Simulation summary

AM05 predicts that the (11-20) face of hexagonal Pt2SnBi in P-6m2, hexagonal (thickness t = 10.6 Å) (remark: doubtful: it includes the strain energy of another functional's geometry) has a surface energy γ of 0.97 J/m^2.

CAM-B3LYP predicts that Na3VO3S in R3c has a theoretical largest spacing between adjacent energy levels near the Fermi level of 7.337 eV and a theoretical energy gap between occupied and unoccupied states of 7.337 eV.

HSE06 gives the (110) surface of MgZr2Ti in P4/mmm (4.3 Å film) a vacuum work function of 3.53 eV.

r²SCAN0 predicts that monoclinic MgZn2O3 in P21/m, monoclinic has a theoretical largest spacing between adjacent energy levels near the Fermi level of 4.894 eV and a theoretical energy gap between occupied and unoccupied states of 4.894 eV. In the lab, MgZn2O3 (alloy, P63mc) shows a band gap of 3.99 eV (film, optical transmission).

r2SCAN gives trigonal Zr6CN2 in P-31m, trigonal an a of 5.712 Å, a lattice parameter c of 5.322 Å, a crystallographic density D_x of 6.485 g/cm³, an average nearest-neighbor distance of 2.285 Å and a smallest interatomic separation of 2.283 Å.

rev-vdW-DF2 predicts that In_Ir in D019 MoIr3 (on 1 of 18 sublattice sites) (remark: doubtful: it includes the strain energy of another functional's geometry) has a substitution energy E_sub of 1.77 eV.

PBEsol predicts that the (100) face of tetragonal YRuZn2 in I4/mmm, tetragonal (thickness t = 6.0 Å) has an electronic DOS in a window of about ±0.2 eV centered on the Fermi energy of 0.928 states/eV per atom.

rSCAN gives Sb_S (site 4 of 5) in monoclinic Sn3PtS7Se in Cm, monoclinic (on 1 of 14 sublattice sites) a theoretical largest spacing between adjacent energy levels near the Fermi level of 0.327 eV and a theoretical energy gap between occupied and unoccupied states of 0.000 eV.

LAK predicts that the (110) face of cubic KNa2P in Fm-3m, cubic (thickness t = 7.6 Å) has a valence band maximum below the vacuum level of 3.26 eV.

HSE06 gives tetragonal TaMoIr2 in P4/mmm, tetragonal an electronic DOS in a window of about ±0.4 eV centered on the Fermi energy of 0.581 states/eV per atom.

N12 predicts that neutral Lu_Ba (site 2 of 2) in monoclinic Ba2LuInSe5 in P21, monoclinic (supercell size: 36 atoms) has a theoretical largest spacing between adjacent energy levels near the Fermi level of 1.184 eV and a theoretical energy gap between occupied and unoccupied states of 0.000 eV.

PBEsol gives neutral Vac_Sn in tetragonal HfSnO4 in I-4m2, tetragonal (30-atom simulation cell, with respect to the elemental phases) an energy of formation of 12.21 eV.

WC gives rhombohedral silver(I) chloride (AgCl) in R3m, rhombohedral a theoretical largest spacing between adjacent energy levels near the Fermi level of 1.055 eV and a theoretical energy gap between occupied and unoccupied states of 1.055 eV. In the lab, AgCl (phase not stated) shows a band gap of 3.2 eV (50 K).

r2SCAN gives neutral Vac_N (site 2 of 6) in monoclinic Sc3In2AlN6 in Pm, monoclinic (48-atom simulation cell, with respect to the elemental phases) an energy of formation of 3.25 eV.

r2SCAN predicts that neutral Al_Ti (site 2 of 2) in hexagonal ordered Ti2Ga0.5Al0.5N in P-6m2, hexagonal (supercell size: 32 atoms) has an electronic DOS in a window of about ±0.4 eV centered on the Fermi energy of 0.404 states/eV per atom.

HSE06 predicts that a thin film exposing the (100) face of BaZnTiSe4 (thickness: approx. 12 Å, indexing: ordered cell) has a theoretical smallest direct gap of 2.830 eV.